Calculated properties

[r2SCAN] cubic SrTiO3 (Pm-3m): calculated band-gap energy = 2.23 eV; vs experimental value: band gap 3.2 eV (298 K)
[r2SCAN] Al₄CdMgO₈ (F4̄3m, no. 216): Voigt-Reuss-Hill Poisson ratio ν_VRH = 0.311, v_L (polycrystal) = 8.489 km s⁻¹, transverse wave speed c_T in a polycrystalline solid = 4.445 km s⁻¹, Debye temperature (elastic) = 686.9 K
[HSEsol] BClN₂Ti (I4̄m2, no. 119): calculated band-gap energy = 2.35 eV
[LDA] BeSiAs2 (R3m): atomic volume = 18.5 Å3/atom
[r2SCAN] GeSb2S4 (I-4m2): formation energy from the elements = -0.15 eV per atom
[PET-OMat-S (machine-learned potential)] CsCl-type CoFe: E − E(P2/c) = -58.75 meV/atom
[BLYP+D3(BJ)] AlGaO₃ (Cm, no. 8), +2% biaxial strain in the (100) plane: calculated band-gap energy = 3.08 eV; vs experimental value: AlGaO3 (alloy, R-3c): band gap 6.45 eV (film, XPS energy-loss onset)
[PBEsol] AlCu₂InO₄ (P2/m, no. 10): lattice parameter a = 5.409 Å, unit-cell parameter b = 3.060 Å, c = 5.970 Å, crystallographic density D_x = 5.881 g/cm³, ⟨d_NN⟩ = 1.884 Å, lattice angle β of the conventional cell = 108.0 deg
[PBE] CaO₆Sc₂Zr (P4/mmm, no. 123): calculated band-gap energy = 1.46 eV
[r2SCAN] Pb₆SeTe₅ (P3̄m1, no. 164), -2% uniaxial strain along [11-20]: mean transverse strain ε_trans = 0.626 %
[LDA] SiO2 (Ima2), at 4 GPa: calculated smallest valence-to-conduction band gap at the same k-point = 5.991 eV; vs experimental value: SiO2 (P42/mnm) at ambient pressure: optical gap 8.75 eV (single crystal, 290 K, optical absorption threshold)
[PBEsol] C₅Hf₆ (C2/m, no. 12): atomic volume = 13.4 Å3/atom